First-principles data

We ran PET-OMAD-S (machine-learned potential) on Cl₂CsNa (space group Cmcm) and found that its mean atomic volume is 29.9 Å³/atom.
When Au4In7Sn (space group P-43m) is calculated with LDA, the wavenumber of the lowest-lying optical phonon at the Brillouin zone centre (negative if imaginary) is 52.73 cm^-1.
We ran GFN1-xTB (tight binding) on Ga3PAs2 (space group P3m1) (remark: without LO-TO splitting) and found that its highest optical phonon frequency at Γ is 312 cm^-1.
We ran r²SCAN on YIn4N5 (space group C2/m) and found that its CBM effective mass is 0.11 m0.
When N₃NbTi₂ (space group P3̄m1) (uniaxial [0001] strain of -0.75%) is calculated with GGA-PBE, the density of states N(E) averaged over approximately EF ± 0.2 eV is 0.450 states/eV per atom, the strain energy per atom is 0.646 meV/atom and the σ_uniaxial (tensile > 0) is -2.504 GPa.
When C15 Fe₂Sc is calculated with RPBE, the magnetic moment is 0.87 Bohr magnetons per atom. Experimentally, Fe2Sc (P63/mmc) has a net moment of 0.773 μB/atom (at 4 K, from magnetisation isotherms, on a powder).
We ran GGA-PBE on a two-dimensional crystal of PtS₄Sn (both in-plane lattice constants changed by +2.4%) and found that its IP is 6.13 eV.
We ran PET-OMat-S (machine-learned potential) on O₄Y₂Zn (space group R3m) (biaxially strained by -3% in the (112̄0) plane) and found that its strain energy per atom is 11.26 meV/atom and its avg. in-plane stress (+ = tension) is -3.968 GPa.
When Mg₂SSe₅Zn₄ (space group P3m1) is calculated with PW91, the directional harmonic mean hole mass ⟨1/mh*⟩⁻¹ is 0.393 m0.
When GaInN₂ (space group R3m) (uniaxial [0001] strain of +1%) is calculated with GGA-PBEsol, the mean atomic volume is 13.5 Å³/atom.
When Al₂Ti (space group Cmmm) (uniaxial [010] strain of -1%) is calculated with PET-OMAD-S (machine-learned potential) (remark: without LO-TO splitting), the highest optical phonon frequency at Γ is 348 cm^-1.
When CSi₃ (space group R3m) is calculated with Tersoff (force field), the mean atomic volume is 14.4 Å³/atom.
When SiNbN2 (space group P3m1) is calculated with MACE-MPA-0 (machine-learned potential), the compression modulus is 231 GPa.
We ran GGA-PBE on AlSc3O6 (space group R3) (+1.5% uniaxial strain along [0001]) (remark: doubtful) and found that its directional harmonic mean hole mass ⟨1/mh*⟩⁻¹ is 2.380 m0.
When Co₆TaW (space group P4/mmm) is calculated with r²SCAN, the density of states N(E) averaged over approximately EF ± 0.2 eV is 0.795 states/eV per atom.
When C₂GeSi₃ (space group P3m1) is calculated with MACE-MPA-0 (machine-learned potential), the elastic stiffness c44 is 10.61 GPa and the Poisson's ratio νH in the Hill approximation is 0.357.